* MgZn7O8 [P3m1], -1.5% biaxial strain in the (0001) plane: r²SCAN (remark: without LO-TO splitting) highest-frequency Γ mode without LO–TO splitting 572 1/cm
* h-BN [P63/mmc]: rVV10 (remark: doubtful: differences from other cells or methods may come from unequal k-meshes, smearings or other settings; without LO-TO splitting) highest-frequency Γ mode without LO–TO splitting 1325 1/cm [measured: highest zone-centre phonon = 1366 cm⁻¹ (hexagonal, AA' stacking, Raman spectroscopy)]
* KCuS [Cmcm]: r²SCAN (remark: without LO-TO splitting) highest-frequency Γ mode without LO–TO splitting 420 1/cm
* WMo2S5Te [P3m1]: SevenNet-l3i5+D3(BJ) (machine-learned potential) (remark: without LO-TO splitting) highest-frequency Γ mode without LO–TO splitting 448 1/cm
* rhombohedral GaBi₃Se₆ [R3m], at the lattice parameters of Bi₃InSe₆: r2SCAN+D3(BJ) (remark: without LO-TO splitting) highest-frequency Γ mode without LO–TO splitting 200 1/cm
* tetragonal HgNa₂SiS₄ [I4̄2m], uniaxially strained by -1.5% along [110]: HISS (remark: without LO-TO splitting) highest-frequency Γ mode without LO–TO splitting 560 1/cm
* cubic NbKF₆ [Fm3̄m]: HSE (remark: without LO-TO splitting) highest-frequency Γ mode without LO–TO splitting 692 1/cm
* RbAuC2 [P4/mmm], -3% uniaxial strain along [001]: r²SCAN (remark: without LO-TO splitting) highest-frequency Γ mode without LO–TO splitting 2138 1/cm [measured: unstrained RbAuC2 (P4/mmm): highest zone-centre phonon = 1991 cm⁻¹ (powder, Raman)]
* trigonal Cu₂Ni [P3̄m1], uniaxially strained by +0.75% along [112̄0]: r²SCAN (remark: without LO-TO splitting) highest-frequency Γ mode without LO–TO splitting 262 1/cm
* Cu2InGaSe4 [I-4], +2% uniaxial strain along [110]: r²SCAN (remark: without LO-TO splitting) highest-frequency Γ mode without LO–TO splitting 232 1/cm
* hexagonal NbTi₂C₂Si [P6₃mc]: GGA-PBEsol (remark: without LO-TO splitting) highest-frequency Γ mode without LO–TO splitting 681 1/cm
* wurtzite CdTe: PET-OMAD-S (machine-learned potential) (remark: without LO-TO splitting) highest-frequency Γ mode without LO–TO splitting 144 1/cm [measured: CdTe (F-43m): highest zone-centre phonon = 141 cm⁻¹ (Raman scattering)]
* monoclinic AsB₃O₆ [C2]: GGA-PBEsol (remark: without LO-TO splitting) highest-frequency Γ mode without LO–TO splitting 1468 1/cm
* hexagonal AsTeBr [P6₃mc]: PET-OMat-S+D3(BJ) (machine-learned potential) (remark: without LO-TO splitting) highest-frequency Γ mode without LO–TO splitting 243 1/cm
* tetragonal LuYO₂H₂ [P4̄m2], at the lattice parameters of LaYO₂H₂: r²SCAN (remark: without LO-TO splitting) highest-frequency Γ mode without LO–TO splitting 1030 1/cm
* tetragonal CuCo₂W [I4/mmm]: HISS (remark: doubtful: a missing or small moment may come from starting with too little spin, or none; without LO-TO splitting) highest-frequency Γ mode without LO–TO splitting 289 1/cm
* GeSiC [Imm2], +3% uniaxial strain along [100], other dimensions held: GFN1-xTB (tight binding) (remark: without LO-TO splitting) highest-frequency Γ mode without LO–TO splitting 535 1/cm
* rhombohedral Sc₂S₃ [R3̄], under 1 GPa pressure: r2SCAN+D3(BJ) (remark: without LO-TO splitting) highest-frequency Γ mode without LO–TO splitting 367 1/cm
* TaTi2SiC4 [P3m1]: r²SCAN (remark: without LO-TO splitting) highest-frequency Γ mode without LO–TO splitting 769 1/cm
* K3H2F [Immm], at 1.5 GPa: optB88-vdW (remark: without LO-TO splitting) highest-frequency Γ mode without LO–TO splitting 773 1/cm
* TiTaPtAl3 [Amm2]: MACE-MPA-0 (machine-learned potential) (remark: without LO-TO splitting) highest-frequency Γ mode without LO–TO splitting 293 1/cm
* LiAlTe2 [I4/mcm]: PET-MAD-S 1.6 (machine-learned potential) (remark: without LO-TO splitting) highest-frequency Γ mode without LO–TO splitting 353 1/cm
* trigonal Al₂NP [P3m1], (112̄0) biaxial strain, ε = +0.8%: GAM (remark: without LO-TO splitting) highest-frequency Γ mode without LO–TO splitting 615 1/cm
* NbWSe4 [P2/m], on the lattice of NbWS4: r2SCAN+rVV10 (remark: without LO-TO splitting) highest-frequency Γ mode without LO–TO splitting 327 1/cm